orthorhombic InMg2AgS4 in Pmn21, #31 by G0W0 with spin-orbit coupling -> calculated band gap 3.29 eV
LuRuO4 in P21/c by DFT-r2SCAN -> density 7.77 g/cm³, energy above competing phases 54 meV/atom, cohesive energy 5.89 eV/atom
orthorhombic Al4Tm3 in Immm, #71 by DFT-r2SCAN -> bulk modulus 75 GPa
(021)-oriented monoclinic NbSn8Pb7Te16 surface in Cm, #8 by DFT-r2SCAN -> surface energy 0.23 J/m2
trigonal Ga4K2O7 in P-31m, #162 by r²SCAN+rVV10 -> mean electron effective mass 0.33 m_e
(10-1)-oriented monoclinic Sn2AgCa2 surface in C2/m, #12 by DFT-r2SCAN -> work function 3.39 eV
monoclinic Ag24AsP7Se32 in Cm, #8 by r²SCANh -> calculated band gap 1.35 eV
orthorhombic TaAcO4 in Cmc21, #36 by DFT-r2SCAN -> formation energy -3.54 eV/atom
orthorhombic Hg4SeS3 in Pmn21, #31 by DFT-r2SCAN -> shear modulus 14 GPa, Young's modulus 39 GPa
CrBr3 in C2/m by r²SCAN+rVV10 -> bulk modulus 22 GPa; vs experimental value: CrBr3 (rhombohedral layered, ambient-pressure phase, R-3): bulk modulus = 23 GPa (300 K, high-pressure X-ray powder diffraction)
BaIrO2 in Cmcm, neutral O vacancy by DFT-r2SCAN -> change of the net moment by a vacancy 0.29 μB
SrLaScO4 in Cmc21 by DFT-HSE06 -> calculated band gap 5.42 eV
(131)-oriented orthorhombic CoFeB surface in Fmmm, #69 by RPBE -> adsorption energy of H by RPBE -0.499 eV
Ti3B4 in Immm, dilute As solute by DFT-r2SCAN -> heat of solution of As -0.04 eV, heat of solution of As at saturation 2.44 eV, change of volume by one atom of As 9.7 Å³
orthorhombic Pt4Tb3Si4 in Immm, #71 by DFT-r2SCAN -> density 11.67 g/cm³, energy above competing phases 65 meV/atom, states at Fermi level 0.35 per eV per atom
orthorhombic Pd10Ba2H in Cmm2, #35 by DFT-r2SCAN -> shear modulus 40 GPa, Young's modulus 106 GPa